{"compound": "CdCuGeO4", "space_group": "Pmc21", "method": "mBJ", "largest on-site spin moment [μB]": 0.773}
{"compound": "Cd₄As₂S", "space_group": "P3m1, #156", "system": "(11-20)-oriented surface, 4.4 Å thick", "method": "DFT (PBEsol)", "E_vac − E_CBM [eV]": 3.51}
{"compound": "CaAl₂Ga₂O₇", "space_group": "P-1, #2", "method": "SCAN", "remark": "doubtful", "directionally averaged hole effective mass (harmonic mean) [mₑ]": 1.795}
{"compound": "AsPTe₃", "space_group": "C2/m, #12", "method": "optB86b-vdW", "remark": "doubtful: the gap is so narrow that the bands may be inverted", "directionally averaged hole effective mass (harmonic mean) [mₑ]": 0.126}
{"compound": "Al₂Cu", "space_group": "P-3m1, #164", "system": "neutral Al monovacancy (VAl), biaxially strained by +2% in the (0001) plane ({111} in cubic notation), cell of 27 atoms, aluminum-rich conditions", "method": "DFT (PBE)", "remark": "doubtful: it includes the strain energy of another functional's geometry", "ΔE_f [eV]": 1.29}
{"compound": "CuZr2", "system": "(001) film, about 11 Å thick", "method": "DFT (r2SCAN)", "density of electronic states g(E) within roughly 0.2 eV on either side of the Fermi level [states/eV per atom]": 1.597}
{"compound": "ordered GaAs₀.₄Sb₀.₆", "space_group": "Imm2, #44", "system": "(100)-oriented surface, 6.3 Å thick", "method": "PET-OMat-S (machine-learned potential)", "surface energy γ [J m-2]": 0.48}
{"compound": "GePb₂", "space_group": "I-4m2, #119", "system": "(100)-oriented surface, 9.3 Å thick", "method": "PW91", "remark": "doubtful", "density of electronic states g(E) within roughly 0.2 eV on either side of the Fermi level [states/eV per atom]": 0.464}
{"compound": "InSbSe3", "space_group": "C2/m", "system": "sheet, 2 layers", "method": "r2SCAN+D3(BJ)", "computed bandgap energy [eV]": 0.00, "experimental value": "bulk InSbSe3 (α, orthorhombic): band gap = 1.1 eV"}
{"compound": "ScHO₂", "space_group": "Cmc2₁, #36", "system": "2D sheet, thickness of 2 layers", "method": "rev-vdW-DF2", "thickness between the outermost atoms [Å]": 12.76, "mean interlayer distance [Å]": 6.516}
{"compound": "MoSiC₂", "space_group": "P3m1, #156", "system": "B dopant on a C site (BC) (site 4 of 6), 1 in every 24 substituted", "method": "DFT (r2SCAN)", "remark": "doubtful: it includes the strain energy of another functional's geometry", "substitution energy E_sub [eV]": 0.39}
{"compound": "Hf₃As₂S₃", "space_group": "P-62m, #189", "system": "(10-10)-oriented surface, 12.4 Å thick", "method": "DFT (PBE)", "work function [eV]": 4.43}
{"compound": "Cs3Mg3BrCl8", "space_group": "Cm", "method": "DFT (PBEsol)", "formation energy from the elements [eV atom⁻¹]": -2.00}
{"compound": "zinc-blende copper(I) chloride", "system": "(110)-oriented surface, 5.8 Å thick", "method": "HSEsol", "remark": "doubtful: the cells may differ in a second way, such as a distortion that only some of them made, so their differences needn't come from the stated change", "computed minimum vertical band gap [eV]": 3.180, "experimental value": "bulk CuCl (F-43m): band gap = 3.35 eV (bulk)"}
{"compound": "ordered Cd₀.₅Zn₀.₅O", "space_group": "P3m1, #156", "method": "PBEsol+D3(BJ)", "remark": "doubtful: it includes the strain energy of another functional's geometry", "formation energy from the elements [eV atom⁻¹]": -1.18}
{"compound": "TiNbSi4", "space_group": "F222", "system": "(110) surface, 4.1 Å film", "method": "DFT (PBE)", "density of electronic states g(E) within roughly 0.2 eV on either side of the Fermi level [states/eV per atom]": 0.629}
{"compound": "Al₂NP", "space_group": "R-3m, #166", "system": "neutral N monovacancy (VN), 28-atom cell, μ_i = μ_i(pure element)", "method": "PET-OMAD-S (machine-learned potential)", "ΔE_f [eV]": 3.30}
{"compound": "ordered Ca₅Zn₀.₅Cd₀.₅O₆", "space_group": "C2/m, #12", "method": "revPBE+D3(BJ)", "volume [A^3/atom]": 13.4}
{"compound": "ordered Sc₀.₄In₀.₄Al₀.₂N", "space_group": "C2/m, #12", "system": "(100)-oriented surface, 18.3 Å thick", "method": "DFT (r2SCAN)", "surface energy γ [J m-2]": 2.78}
{"compound": "HfTiSi4", "space_group": "C2/m", "system": "Al substituting for Si (next to 3 Hf, 4 Si and 1 Ti), 4.17% Al", "method": "DFT (r2SCAN)", "density of electronic states g(E) within roughly 0.4 eV on either side of the Fermi level [states/eV per atom]": 0.236}
{"compound": "Au₂InGa₂", "space_group": "P6₃/mmc, #194", "system": "Cd dopant on a Ga site (CdGa), with 8.33% cadmium", "method": "DFT (PBEsol)", "density of electronic states g(E) within roughly 0.4 eV on either side of the Fermi level [states/eV per atom]": 0.324}
{"compound": "tetragonal bismuth oxychloride", "system": "2D sheet, thickness of 2 layers", "method": "PBE+D4", "computed bandgap energy [eV]": 2.68, "experimental value": "bulk BiOCl (P4/nmm): band gap = 3.46 eV (at an unstated temperature)"}
{"compound": "GeBi₂Sb₂Te₇", "space_group": "P3m1, #156", "system": "neutral Sb-on-Bi antisite defect (SbBi) (site 1 of 2), 36-atom cell, μ_i = μ_i(pure element)", "method": "rev-vdW-DF2", "ΔE_f [eV]": 0.23}
{"compound": "SnBiSbTe4", "space_group": "R3m", "method": "hybrid DFT (HSE06)", "computed bandgap energy [eV]": 0.48}
{"compound": "α-germanium telluride", "space_group": "R3m, #160", "system": "(11-20)-oriented surface, 4.2 Å thick", "method": "HSEsol", "IP [eV]": 5.02}
{"compound": "ordered In₀.₇₅Ga₀.₂₅Te₀.₅Se₀.₅", "space_group": "C2, #5", "system": "(100)-oriented surface, 12.2 Å thick", "method": "DFT-LDA", "remark": "doubtful: the cells may differ in a second way, such as a distortion that only some of them made, so their differences needn't come from the stated change", "IP [eV]": 5.24}
{"compound": "CoIrPt4Ni2Si8", "space_group": "Cm", "method": "PW91", "remark": "doubtful: it includes the strain energy of another functional's geometry", "energy relative to the composition-weighted average of IrPt₂NiSi₄ and CoPt₂NiSi₄ in their Pm forms [meV/atom]": 0.620}
{"compound": "ordered In₀.₇₅Ga₀.₂₅Se", "space_group": "P3m1, #156", "system": "Sn dopant on a Ga site (SnGa), 1 in every 4 substituted", "method": "PBE+D3(BJ)", "unit-cell edge length a [Å]": 4.002, "unit-cell edge length c [Å]": 16.65, "⟨d⟩ from the doped site to its 4 NNs [Å]": 2.765, "relative change in volume per atom [%]": 1.735}
{"compound": "WMoTe4", "space_group": "Pmmn", "method": "DFT-LDA", "remark": "doubtful: it includes the strain energy of another functional's geometry", "formation energy from the elements [eV atom⁻¹]": -0.19}
{"compound": "InAlN2", "space_group": "R3m", "system": "(11-20) surface, 10.0 Å film", "method": "DFT (PBE)", "IP [eV]": 5.17}
{"compound": "FeCoNi2B2", "space_group": "Fmm2", "system": "(110) surface, 7.2 Å film", "method": "DFT (PBEsol)", "surface energy γ [J m-2]": 2.86}
{"compound": "CuCr₂Se₄", "space_group": "I4₁/amd, #141", "system": "Al dopant on a Cu site (AlCu), 1 in every 4 substituted", "method": "SevenNet-l3i5 (machine-learned potential)", "substitution energy E_sub [eV]": -1.41}